DFT results

[HSE06 hybrid DFT] Zr3IrCoNiAl3 (P-6) (remark: doubtful: it relaxed to a cell whose proportions differ from the given one's by over 8%): calculated band gap = 0.0 eV
[DFT-LDA] rhombohedral MoHfTaP3 (No. 146): calculated band gap = 0.0 eV
[HSEsol] hexagonal MoZr5N6 (No. 187): calculated band gap = 0.0 eV
[HSE06 hybrid DFT] chalcopyrite ZnGeP2 (I-42d): calculated band gap = 2.0 eV; vs expt.: band gap = 2.0 eV (single crystal, absorption edge and electroreflectance)
[HSE06 hybrid DFT] rhombohedral ZnPb3Se2Te2 (No. 160): calculated band gap = 0.5 eV
[mTASK] rhombohedral potassium tribromide (No. 166): calculated band gap = 3.2 eV
[HSE06 hybrid DFT] monoclinic ordered Ge0.75Sn0.25C (No. 6): calculated band gap = 0.0 eV
[HSE06+D3(BJ)] monoclinic Al2InTe3 (No. 12): calculated band gap = 1.6 eV
[GLLB-SC] tetragonal Hg3PbS4 (No. 121): calculated band gap = 1.7 eV
[DFT (PBEsol)] trigonal Ca2BaS3 (No. 164), same cell size and shape as BaSr2S3: calculated band gap = 2.1 eV
[DFT-LDA] cubic RhRu3 (No. 221): calculated band gap = 0.0 eV
[HSE06 hybrid DFT] monoclinic BiAlZnTe (No. 8): calculated band gap = 1.0 eV